Formula  Symmetry  System  Functional  Remark  Result  measured
Y4Se5Te  C2/m  -  HSEsol  -  calculated widest gap in the density of states around EF 0.919 eV; calculated energy gap between occupied and unoccupied states 0.919 eV  -
Sc8CN3S3  R-3m  neutral N interstitial, 30-atom supercell, elemental reference states  MS1  doubtful: it includes the strain energy of another functional's geometry  defect formation enthalpy ΔHf -2.9 eV  -
In3Ga5Se4S4  Pm  free-standing 2D crystal, 1-layer-thick film  HSE06+D3(BJ)  -  average electron effective mass 0.25 mₑ  -
ZrNbSb  Pnma  neutral Sb monovacancy, 24-site supercell  r2SCAN+D3(BJ)-ATM+SOC  -  electronic DOS in a window of about ±0.4 eV centered on the Fermi energy 0.566 states/eV per atom  -
Cs4AuHCl2  P2/m  Br substituting for Cl (site 1 of 2), 1 in 8  DFT-HSE06  -  lattice parameter a 8.662 Å; unit cell dimension b 4.977 Å; unit-cell parameter c 8.647 Å; mean distance between the dopant and its 6 nearest neighbours 3.686 Å; change in average atomic volume 0.661 %  -
ScInGe2O7  C2  Y substituting for Sc, 1 in 4  DFT-PBEsol  -  ΔE_sub -0.4 eV  -
SnB2O3F2  P31m  free-standing 2D crystal, 3-layer  r2SCAN+rVV10  -  calculated electronic band gap 0.0 eV  bulk SnB2O3F2 (P31m): band gap = 5.1 eV (powder, UV-vis reflectance)
GeBi2Te4  R-3m  Nb dopant on a Bi site, substitution level 1/8  MACE-MPA-0 (machine-learned potential)  doubtful: it includes the strain energy of another functional's geometry  ΔE_sub 0.5 eV  -
VCr  Cmmm  (010) surface, 8.3 Å film  DFT-r2SCAN  -  average distance from each atom to its closest neighbor 2.446 Å; separation of the film's two opposite outermost atomic planes 6.303 Å; shortest interatomic contact 2.424 Å  -
La2Zn5Al3  C222  Ge substituting for Al (5-fold site), 1 in 9  DFT-PBEsol  -  electronic DOS in a window of about ±0.4 eV centered on the Fermi energy 0.416 states/eV per atom  -
Eu2O2S  P-3m1  -  DFT-r2SCAN  -  V/N 18 Å^3/atom  -
Ca3Pt2Ni7  R-3m  neutral Ni-on-Pt antisite, 36-site supercell  HSE12  doubtful  net spin magnetisation per cell 10.23 Bohr magnetons  -
Fe4NiAl5  P4/mmm  (110) surface, 6.1 Å film  DFT-HSE06  doubtful: it includes the strain energy of another functional's geometry  surface formation energy 1.2 J/m2  -
Sc5Fe(1 0 0)  C2/m  15.3 Å slab  DFT-r2SCAN  -  average distance from each atom to its closest neighbor 2.751 Å; separation of the film's two opposite outermost atomic planes 13.45 Å; shortest interatomic contact 2.607 Å  -
Sr3InO  Pmma  -  DFT-PBEsol  -  electronic DOS in a window of about ±0.4 eV centered on the Fermi energy 0.565 states/eV per atom  -
Pb6SSe2Te3  P3m1  P dopant on a Se site (site 2 of 2), substitution level 1/8  SOGGA  doubtful: it includes the strain energy of another functional's geometry  ΔE_sub 1.5 eV  -
MnSnSb2O8  Cmmm  (010) surface, 10.2 Å film  DFT-HSE06  not the ground state  maximum spin magnetic moment on a single atom 4.375 Bohr magnetons  -
CoNi  C2/m  (001) surface, 15.1 Å film  vdW-DF-cx  -  E_vac − EF 4.9 eV  -
K2BaMo2O8  R-3m  neutral Ba-on-K antisite, 26-atom supercell, elemental reference states  DFT-PBEsol  -  defect formation enthalpy ΔHf -0.8 eV  -
RuCo2CuAl4  I4/mmm  (100) surface, 3.9 Å film  PBEsol+SOC  -  E_vac − EF 4.8 eV  -
Sn4SSe7  Cm  free-standing 2D crystal, 2-layer  r2SCAN+D3(BJ)  doubtful  E_vac − E_VBM 6.3 eV  -
Sr4Cu3Pd  Pm  -  DFT-PBEsol  -  electronic DOS in a window of about ±0.4 eV centered on the Fermi energy 0.577 states/eV per atom; mixing energy relative to SrCu and SrPd in the R-3m structure -36.14 meV atom⁻¹  -
IrPt(0 0 1)  I41/amd  7.8 Å slab  optPBE-vdW  doubtful  electronic DOS in a window of about ±0.2 eV centered on the Fermi energy 1.306 states/eV per atom  -
Mg3AgCu2  P4/mmm  (110) surface, 4.4 Å film  DFT-PBEsol  doubtful  electronic DOS in a window of about ±0.2 eV centered on the Fermi energy 0.467 states/eV per atom  -
Ir2CoAl  -  film with its surfaces parallel to the (11-20) planes, thickness: approx. 8 Å  DFT-r2SCAN  doubtful  E_vac − EF 4.6 eV  -
Ta2Sn3Se10  P-1  Bi substituting for Sn (site 1 of 2), 1 in 6  r2SCAN+D3(BJ)  -  ΔE_sub 0.7 eV  -
H-phase Ti2AlC  -  vanadium dopant on an Al site, substitution level 1/8  DFT-r2SCAN  -  electronic DOS in a window of about ±0.4 eV centered on the Fermi energy 0.463 states/eV per atom; spin polarisation in the vicinity of the Fermi level 2.44 %; net spin magnetisation per cell 3.105 Bohr magnetons; maximum spin magnetic moment on a single atom 2.267 Bohr magnetons  -
GaAl2As2Sb(0 1 0)  Imm2  12.4 Å slab  DFT (LDA)  doubtful: it includes the strain energy of another functional's geometry  surface formation energy 0.9 J/m2  -
H2CuFe2As2O10  P-1  P dopant on an As site, substitution level 1/4  DFT-r2SCAN  not the ground state  lattice parameter a 5.108 Å; unit cell dimension b 5.263 Å; unit-cell parameter c 7.521 Å; mean distance between the dopant and its 4 nearest neighbours 1.545 Å; change in average atomic volume -1.458 %  -
K3TaNb2O9  Pm  Sr dopant on a K site (site 3 of 3), substitution level 1/6  DFT-r2SCAN  -  lattice parameter a 3.998 Å; unit cell dimension b 3.998 Å; unit-cell parameter c 12.02 Å; mean distance between the dopant and its 12 nearest neighbours 2.791 Å; change in average atomic volume -0.688 %  -
Ti4CuGaN2  P-6m2  neutral Ti monovacancy (site 1 of 2), 32-atom supercell, elemental reference states  WC  doubtful: it includes the strain energy of another functional's geometry  defect formation enthalpy ΔHf 3.9 eV  -
In4AlAs5  I-4  -  r2SCAN+rVV10  -  average electron effective mass 0.04 mₑ  -